First-principles data

CdZnSeTe in R3m, No. 160, biaxially strained by +2.4% in the (101̄0) plane by r²SCAN => volume 29.5 Å³ per atom
ordered Mg₀.₅Zn₀.₅O in P3m1, No. 156, -0.8% axial strain in the [0001] direction by PBE => volume 12.2 Å³ per atom
Ba2BiTaO6 in R-3, -1% biaxial strain in the (0001) plane by PBE => volume 16.0 Å³ per atom
K5AuPBi in P63mc by LDA => volume 33.8 Å³ per atom
BaCaTi₂O₆ in P4/mmm, No. 123, +2% axial strain in the [001] direction by rigid-ion Morse (force field) => volume 12.2 Å³ per atom
Sc2BiFeO6 in Cm, -2% biaxial strain in the (001) plane by PBEsol => volume 16.5 Å³ per atom
MgMnO₂ in R3̄m, No. 166 by rigid-ion Morse (force field) (remark: not the ground state) => volume 10.2 Å³ per atom
Ag₂AlGaSe₄ in I4̄2m, No. 121 by PBE => volume 25.5 Å³ per atom
ZrVN₂ in P6̄m2, No. 187, at 7.5 GPa by PBE => volume 10.1 Å³ per atom
ordered AlAs₀.₅Sb₀.₅ in R3m, No. 160 by PBE+D3 => volume 26.4 Å³ per atom
BaRu₂P₂ in I4/mmm, No. 139 by AM05 => volume 19.3 Å³ per atom
NaI in Fm-3m by r2SCAN+D3(BJ)-ATM => volume 32.8 Å³ per atom [experiment: volume = 33.90 Å³/atom (diffraction)]
TiSi₂O₆ in C2, No. 5, +0.8% axial strain in the [010] direction by PBEsol => volume 14.9 Å³ per atom
GaAlO3 in Cm, +0.75% biaxial strain in the (001) plane by PET-OMat-S (machine-learned potential) => volume 10.4 Å³ per atom
TiO₂ in P4₂/nmc, No. 137 by PET-OMAD-S (machine-learned potential) => volume 9.6 Å³ per atom [experiment: TiO2 (P42/mnm): volume = 10.41 Å³/atom (diffraction)]
gamma-Nb₄N₃ in I4/mmm, No. 139 by PET-OMat-S (machine-learned potential) => volume 12.2 Å³ per atom
BaAl₂TiO₆ in R32, No. 155 by MACE-MPA-0+D3(BJ) (machine-learned potential) => volume 10.9 Å³ per atom
Mg2ZnO3 in Immm, -2.4% biaxial strain in the (010) plane by PBEsol => volume 9.2 Å³ per atom
tetragonal CrB in I41/amd by r²SCAN => volume 8.2 Å³ per atom [experiment: CrB (Cmcm): volume = 8.50 Å³/atom (diffraction)]
Ba₂RuMnBi₄ in I4̄m2, No. 119 by MACE-MPA-0 (machine-learned potential) => volume 31.8 Å³ per atom
Hf₅S₆Se₂Te₂ in Cm, No. 8, -1% axial strain in the [100] direction by PBE+D3(BJ) => volume 23.9 Å³ per atom
ordered Zn₀.₅Cd₀.₅ in Pm3̄m, No. 221, at 1 GPa by r²SCAN => volume 18.0 Å³ per atom
ScGe in Cmcm, No. 63, biaxially strained by -0.5% in the (100) plane by MACE-MPA-0 (machine-learned potential) => volume 19.1 Å³ per atom
InVS₂Se₂ in Cm, No. 8, +2.25% axial strain in the [001] direction by PBE+D3(BJ) => volume 22.1 Å³ per atom
PbZnSnSe₄ in I4̄, No. 82, -2% axial strain in the [001] direction by PET-OMAD-S (machine-learned potential) => volume 29.7 Å³ per atom
Au in I4/mmm, No. 139 by LDA => volume 16.7 Å³ per atom [experiment: Au (Fm-3m): volume = 16.88 Å³/atom (293 K, diffraction)]
Cr₂AlAs in P2₁, No. 4, biaxially strained by +1.5% in the (100) plane by PET-OMat-S (machine-learned potential) => volume 14.2 Å³ per atom
Li₄AgBr₅ in R3̄m, No. 166 by PET-MAD-S 1.6 (machine-learned potential) => volume 21.3 Å³ per atom
chalcopyrite CuGaS₂, I4̄2d starting geometry by PET-OMat-S (machine-learned potential) => volume 19.1 Å³ per atom [experiment: volume = 18.75 Å³/atom (diffraction)]
luzonite Al₀.₂₅Ga₀.₇₅As by GFN1-xTB (tight binding) => volume 23.4 Å³ per atom
NaCrO₂ in C2/m, No. 12 by PET-OMat-S (machine-learned potential) (remark: doubtful) => volume 10.8 Å³ per atom
AsGaAl₂N₄ in Pm, No. 6 by PBEsol => volume 11.5 Å³ per atom